DFT results

| Compound | Symmetry | System | observed | Theory | Remark | Result |
|---|---|---|---|---|---|---|
| In3Ga4P6As | R3m | (0001) biaxial strain, ε = -1.5% | - | HSE | without LO-TO splitting | highest zone-center phonon frequency 391 cm⁻¹ |
| HfNbIn | I4mm | - | - | r²SCAN | - | volume 20.4 Å³ per atom |
| PNO2F6 | C2/m | - | - | HSE06+BSE | - | binding energy of the lowest direct exciton 3.200 eV; energy of the lowest bright exciton 3.561 eV |
| Pb2Cd2S3Se | R-3m | - | - | GGA-PBEsol | - | formation energy -0.54 eV per atom |
| NbMo3S8 | R3m | - | - | rev-vdW-DF2 | - | theoretical band gap 0.00 eV |
| Sr3Zn3BiAs2H3 | R3 | at 7.5 GPa | - | PET-OMat-S (machine-learned potential) | - | volume 17.8 Å³ per atom |
| Rb3SeO4H | P-43m | - | - | DFT-LDA | - | volume 20.3 Å³ per atom |
| K2HfI6 | R-3 | - | - | HSE06+D3 | - | theoretical band gap 3.24 eV |
| ZrSi3CGe3 | R3m | - | - | r²SCAN | without LO-TO splitting | highest zone-center phonon frequency 693 cm⁻¹ |
| YTi2N3 | I4/mmm | - | - | PET-MAD-S 1.6 (machine-learned potential) | - | volume 11.3 Å³ per atom |
| ordered AlAs0.5P0.5 | R3m | - | - | GGA-PBEsol | - | transverse speed of sound in a polycrystal 3.722 km/s; elastic Debye temperature 442.8 K |
| Ti2WIn | P4/mmm | +2% [110] uniaxial strain | - | HSE | - | density of states within about 0.2 eV of the Fermi level 0.425 states/eV per atom; mean Fermi velocity 4.573 10⁵ m/s; energy relative to the unstrained cell 4.674 meV/atom; uniaxial stress, positive in tension 4.288 GPa |
| CdO | P63mc | - | CdO (Fm-3m): volume 12.94 Å³/atom (diffraction) | r²SCAN | - | volume 16.3 Å³ per atom |
| MgYScHfO6 | R3 | - | - | vdW-DF2 | - | mean electron effective mass 1.41 electron masses |
| SrHOBr | P63mc | on the lattice of SrHOCl | - | DFT-LDA | - | mean electronic relative permittivity 3.222; long-wavelength refractive index (mean over directions) 1.795; birefringence (extraordinary less ordinary index) -0.015 |
| ordered HgSi0.25Ge0.75 | R3m | - | - | DFT-LDA | - | density of states within about 0.2 eV of the Fermi level 0.413 states/eV per atom |
| TiCuAl | P4/nmm | - | - | r²SCAN | - | density of states within about 0.2 eV of the Fermi level 0.608 states/eV per atom; Drude plasma energy (mean over directions) 3.884 eV; Drude plasma energy (in the basal plane) 4.059 eV; resistivity times mean free path, ρλ (mean over directions) 13.80 10⁻¹⁶ Ω m²; resistivity times mean free path, ρλ (in the basal plane) 12.14 10⁻¹⁶ Ω m²; resistivity times mean free path, ρλ (along c) 18.97 10⁻¹⁶ Ω m² |
| ordered Sn0.4Ge0.2Si0.4 | R-3m | (0001) biaxial strain, ε = -0.8% | - | r2SCAN+SOC | - | volume 25.9 Å³ per atom |
| PbBrI | R-3m | (0001) biaxial strain, ε = -1% | - | PET-OMAD-S+D3(BJ) (machine-learned potential) | without LO-TO splitting | highest zone-center phonon frequency 138 cm⁻¹ |
| RbCaIrH6 | F-43m | - | - | r²SCAN | - | static dielectric constant 12.8 |
| HfSnS2Se2 | P-3m1 | - | - | rev-vdW-DF2 | doubtful: the gap is so narrow that the bands may be crossed or inverted | theoretical band gap 0.10 eV |
| ordered Sn0.75Si0.25O2 | R-3 | - | - | GGA-PBEsol | - | mean electron effective mass 0.18 electron masses |
| RbAuS | Cmcm | - | - | GGA-PBEsol | - | formation energy -0.74 eV per atom |
| Na6Al2As3P | Cm | - | - | vdW-DF-C09 | - | formation energy -0.54 eV per atom |